Simulation summary

SnPb2SeTe2 (P-3m1) by r2SCAN => volume 32.2 Å³ per atom
zinc-blende GaBi (F-43m) by MACE-MPA-0 (machine-learned potential) => volume 32.5 Å³ per atom
Nb6PbSi (Pm-3) by LDA => volume 17.2 Å³ per atom
Cd5S4Te (I-4m2) by PET-OMat-S (machine-learned potential) => volume 28.0 Å³ per atom
cubic Mg2Si by LDA => volume 20.8 Å³ per atom; vs lab value: volume 21.22 Å³/atom (diffraction)
Si2Th3 (P4/mbm) by r2SCAN => volume 25.7 Å³ per atom; vs lab value: volume 25.50 Å³/atom (diffraction)
Ir3Rh (I4/mmm) by SevenNet-l3i5 (machine-learned potential) => volume 14.5 Å³ per atom
CdO3Se (Pnma) by SevenNet-0 (machine-learned potential) => volume 14.4 Å³ per atom; vs lab value: volume 13.43 Å³/atom (298 K, diffraction)
Au3CsS2 (P-3m1) by PET-OMat-S (machine-learned potential) => volume 33.1 Å³ per atom; vs lab value: volume 28.11 Å³/atom (diffraction)
Ag2AsKO4 (I-42m) by PBEsol => volume 15.0 Å³ per atom; vs lab value: volume 15.42 Å³/atom (293 K, diffraction)
HfTi2N3 (I4/mmm) by PBE => volume 10.5 Å³ per atom
Mo6N8TiV (P-3m1) by MACE-MPA-0 (machine-learned potential) => volume 9.8 Å³ per atom
GeLi2S4Sr (I-42m) by PBEsol => volume 20.4 Å³ per atom; vs lab value: volume 20.73 Å³/atom (293 K, diffraction)
CsCl-type AlRh by optB86b-vdW => volume 13.3 Å³ per atom
Mg4S3Te3Zn2 (Cm) by PET-OMAD-S (machine-learned potential) => volume 26.1 Å³ per atom
GaInTe2 (P-6m2) by PBE+D3(BJ) => volume 32.3 Å³ per atom
half-Heusler PdSbSc by PBEsol => volume 20.8 Å³ per atom
O3-NaO2Ti (R-3m) by SevenNet-0 (machine-learned potential) => volume 10.9 Å³ per atom
InN2Sc (I4_1/amd) by PET-OMAD-S (machine-learned potential) => volume 11.9 Å³ per atom
trigonal LiNbO3 by MACE-MPA-0 (machine-learned potential) => volume 11.2 Å³ per atom; vs lab value: volume 10.61 Å³/atom (293 K, diffraction)
paradamite (AsHO5Zn2) by PBE => volume 11.8 Å³ per atom; vs lab value: volume 11.64 Å³/atom (diffraction)
Cd2SeTe2Zn (Imm2) by Stillinger-Weber (force field) => volume 29.9 Å³ per atom
CaMg3Te8 (R-3) by SevenNet-0 (machine-learned potential) => volume 31.4 Å³ per atom
Hf3O8W (P1) by PBE => volume 11.4 Å³ per atom
zinc blende GeSi (F-43m) by r2SCAN => volume 21.5 Å³ per atom
N2W (P-6m2) by r2SCAN => volume 9.5 Å³ per atom; vs lab value: N2W (R-3m): volume 13.18 Å³/atom (diffraction)
BaSr3 (Fm-3m) by PBE => volume 56.3 Å³ per atom
PtZnZr4 (C2/m) by MACE-MPA-0 (machine-learned potential) => volume 20.2 Å³ per atom
ferroelectric LiO3Ta (R3c) by SevenNet-0 (machine-learned potential) => volume 10.9 Å³ per atom; vs lab value: volume 10.57 Å³/atom (293 K, diffraction)
AlAs3Ga3P (R3m) by r2SCAN+D3(BJ) => volume 22.0 Å³ per atom
pyrite-type NiS2 (Pa-3) by PBEsol => volume 14.0 Å³ per atom; vs lab value: volume 15.33 Å³/atom (diffraction)
alpha-MgH2 (P42/mnm) by r2SCAN+D3(BJ)-ATM => volume 9.9 Å³ per atom; vs lab value: volume 10.27 Å³/atom (diffraction)